crystal, symmetry, theory, calculated E_g [eV], measured
Ag16In15TaTe24Se8, "P1, #1", HSE06, 0.3, -
In2Te2S, "Imm2, #44", HSEsol, 1.8, -
wurtzite-derived Zn3WN4, -, HSEsol, 3.9, "band gap 4.0 eV (powder, diffuse reflectance)"
Hg24Cd7CoSe32, "Cm, #8", HSE06, 0.3, -
Li5AlCl8, "Cmmm, #65", r²SCAN+rVV10, 6.0, -
AgHg2AlTe4, "I-42m, #121", evGW0, 1.1, -
Ag8Rh7SbS16, "Cm, #8", r²SCANh, 0.1, -
Bi2WO6, Aea2, HSE06, 3.3, -
Mg2TiSn(SO4)6, "R3, #146", r²SCANh, 3.9, -
MnIr7N16, "P1, #1", HSE06, 0.7, -
InAlN2, Pmc21, evGW0, 3.0, "Al0.5In0.5N (alloy, wurtzite, P63mc): optical gap 2.56 eV (film, sputtered on sapphire, degenerate n-type 10^20-10^21 cm-3, Burstein-Moss shifted)"
AsPO5, "P212121, #19", HSE06, 4.5, -
YSc3O6, "Ia-3, #206", HSE06, 5.4, -
Mg2Cr3O8, "P63mc, #186", HSE06, 2.1, -
enargite (Cu3AsS4), -, HSE06, 1.0, band gap 1.24 eV
LiGe3AsTe5, R3m, HSE06, 0.9, -